First-principles data

Measurements on PbTe (Fm-3m) find an electronic permittivity of 33 (cubic). HSEsol predicts that rock-salt PbTe (Fm-3m) has an electronic permittivity of 23.9.
In experiments on NaAsS2 (P21/c), the band gap is 2.23 eV. HSEsol predicts that NaAsS2 (P2_1/c) has a calculated least direct gap of 2.09 eV.
DFT (r2SCAN) predicts that vacancy-ordered double perovskite Cs2TeBr6 (Fm-3m) has a formation energy of -1.25 eV per atom.
OFR2 gives rock-salt ThC (Fm-3m) a volume of 18.9 Å³ per atom.